Simulation summary

r2SCAN meta-GGA gives orthorhombic In2NiBa (space group Cmcm, No. 63) a compression modulus of 47 GPa.
r2SCAN, of the electrons alone, at long wavelengths predicts that tetragonal ZnCdSi2P4 (space group I-4, No. 82) has a birefringence Δn of 0.006 and an index of refraction of 3.103.
AMSET without the carriers' screening of phonons (r2SCAN's bands fitted to HSE06's, with spin-orbit coupling) predicts that cubic AuAg3Te2 (space group I4_132, No. 214) has a p-type Seebeck coefficient S (10¹⁹ cm⁻³, 600 K, AMSET) of 391 uV/K, an intrinsic hole–polar-phonon scattering rate at 600 K of 93.8 per ps and a fraction of hole scattering due to polar phonons in the pure crystal at 600 K of 82 %.
r2SCAN+rVV10 gives cubic cesium silver bismuth chloride a compression modulus of 32 GPa.
r2SCAN meta-GGA gives orthorhombic Er4LiGe4 (space group Pnma, No. 62) a formation energy from the elements of -0.93 eV atom⁻¹.
r2SCAN meta-GGA gives the (100) face of cubic Cr2MgTe4 (space group Fd-3m, No. 227) (remark: may be polar) a surface energy σ of 0.51 J/m^2.
r2SCAN meta-GGA predicts that the (001) face of orthorhombic GaHf3O (space group Cmcm, No. 63) has a surface energy σ of 2.08 J/m^2.
r2SCAN+rVV10 predicts that tetragonal CaRbIBr2 (space group P4mm, No. 99) has a magnetic moment per atom of 0.00 μB/atom.
r2SCAN+rVV10 predicts that T2-Al2MgC2 (space group P-3m1, No. 164) has an a-axis lattice thermal conductivity at 300 K (r2SCAN, phonon BTE) of 22.70 W m-1 K-1, a lattice thermal conductivity along the b axis at 300 K (BTE, r2SCAN) of 22.70 W m-1 K-1, a c-axis lattice thermal conductivity at 300 K from the Boltzmann transport equation with r2SCAN of 15.09 W m-1 K-1, a Λ50 at 300 K (phonon BTE, r2SCAN) of 31.9 nm, a Tr(κL)/3 of the isotopically pure material at 300 K (BTE, r2SCAN functional) of 20.70 W m-1 K-1 and a Γ_4ph/Γ_total of heat-carrying phonons at 300 K (r2SCAN, BTE) of 7.1 %.
perturbation theory (r2SCAN) gives orthorhombic CdMg3S4 (space group Pmn2_1, No. 31) (temperature: 900, bands: hse06, carriers: holes, doping: 19) an electronic dielectric constant supplied to AMSET of 4.1.
r2SCAN+rVV10 predicts that orthorhombic Cd3Na13 (space group Amm2, No. 38) has a cell volume per atom of 31.5 Å³/atom.
r2SCAN meta-GGA predicts that monoclinic GaLa2Si (space group P2_1/m, No. 11) has a formation energy from the elements of -0.78 eV atom⁻¹.
r2SCAN meta-GGA gives hexagonal In6Au4Rb (space group P-6m2, No. 187) a magnetic moment per atom of 0.00 μB/atom.
r2SCAN meta-GGA predicts that tetragonal In5CdTm2 (space group P4/mmm, No. 123) has a formation energy from the elements of -0.47 eV atom⁻¹.
In experiments on NbFeSb (F-43m), the thermal conductivity is 14 W/(m K) (polycrystal, 295 K, laser flash) and the thermal conductivity is 17 W/(m K) (polycrystal, 295 K). r2SCAN meta-GGA gives niobium iron antimonide half-Heusler an a-axis lattice thermal conductivity at 300 K (r2SCAN, phonon BTE) of 30.50 W m-1 K-1, a lattice thermal conductivity along the b axis at 300 K (BTE, r2SCAN) of 30.50 W m-1 K-1, a c-axis lattice thermal conductivity at 300 K from the Boltzmann transport equation with r2SCAN of 30.50 W m-1 K-1, a Λ50 at 300 K (phonon BTE, r2SCAN) of 53.7 nm, a Tr(κL)/3 of the isotopically pure material at 300 K (BTE, r2SCAN functional) of 30.83 W m-1 K-1 and a Γ_4ph/Γ_total of heat-carrying phonons at 300 K (r2SCAN, BTE) of 3.2 %.
r2SCAN, for the best-conducting or the mean polarisation predicts that orthorhombic Hf3SiN (space group Cmcm, No. 63) (remark: above a zero of ε1 at 1.48 eV that is too damped to count) has a lowest plasmon energy (best-conducting or mean polarization) of 19.24 eV.